First-principles data

Within phonons alone in r2SCAN, at 300 K, rocksalt BiSc is found to have a mean free path of conduction electrons at 300 K with the r2SCAN meta-GGA of 28.9 nm.
ordered Sn0.5Ge0.5Se [R3m, rhombohedral] was studied in HSE06+D3, where its ΔE_f equals -0.33 eV atom⁻¹.
Within r2SCAN+DMFT at 600 K with J = 1.1 eV and a fixed double counting, paramagnetic, with an assumed rate for phonons, KBa3Mn6Ga2As8 [P-3m1] (j: 1.1, double counting: fixed, bands: r2scan, kelvin: 600) is found to have a DMFT resistivity in the paramagnetic state at 600 K of 494 micro-ohm cm.
AlNiSi (111) [Cmce, orthorhombic] (NM calculation) was studied in DFT-r2SCAN, where its surface energy σ equals 1.46 J m-2.
Within r2SCAN+U, MgVO3 [P-1] is found to have a net magnetization of 0.00 μ_B/atom.
SnZrO3 [R-3, rhombohedral] was studied in r2SCANh, where its net magnetization equals 0.00 μ_B/atom.
ScFeMgO4 [R3m, rhombohedral] was studied in r2SCAN+U, where its calculated lowest direct bandgap equals 2.01 eV.
In experiments on GeO2 (P3121), the volume is 13.53 Å³/atom (diffraction). Within DFT-r2SCAN, quartz-type GeO2 is found to have a V/N of 13.6 A^3/atom.
When Pt2Ta (Cmcm) is measured, the volume is 15.90 Å³/atom (diffraction). Pt2Ta [Immm, orthorhombic] was studied in DFT-r2SCAN, where its V/N equals 15.8 A^3/atom.
Within rev-vdW-DF2, Ta10Sb5As2Te [Pm] is found to have a ΔE_f of -0.24 eV atom⁻¹.
ScAlB2O6 (10-14) [R-3, rhombohedral] was studied in DFT-r2SCAN, where its surface energy σ equals 0.98 J m-2.
In experiments on Nb2O5 (orthorhombic, Pbam), the band gap is 3.5 eV. Within DFT-HSE06, R-Nb2O5 [C2/m] is found to have a calculated lowest direct bandgap of 4.44 eV.